LaAs2 (Cc): theory against experiment

### Volume
| source | value | notes |
|---|---|---|
| r²SCAN+rVV10 | 25.17 Å³/atom | calculated |
| DFT-r2SCAN | 25.57 Å³/atom | calculated |
| measured | 24.90 Å³/atom | 295 K, diffraction |